Calculated properties

| Formula | Space group | Theory | Formation energy [eV per atom] | lab value |
|---|---|---|---|---|
| Hf5FeOs2O | P4/mmm | r²SCAN | -0.96 | - |
| aluminium titanate | Cm, #8 | HSE | -3.07 | Al2TiO5 (Cmcm): formation enthalpy = -2625.5 kJ/mol, or -3.4014 eV/atom (298 K) |
| Mg6NiC3 | Ia-3 | r²SCAN | 0.56 | - |
| Lu2CrTh3O12 | P-42m, #111 | r²SCAN | -3.57 | - |
| ordered In1.25Ga0.75Te5 | I-4, #82 | r2SCAN+rVV10 | -0.30 | - |
| MgPa2O6 | C2/c, #15 | HSE | -3.57 | - |
| NaCaN4 | P4/mmm, #123 | GGA-PBEsol | -0.25 | - |
| silicon diselenide | I-42d, #122 | r²SCAN | -0.51 | SiSe2 (Ibam): formation enthalpy = -180 kJ/mol (298 K, thermochemical tables) |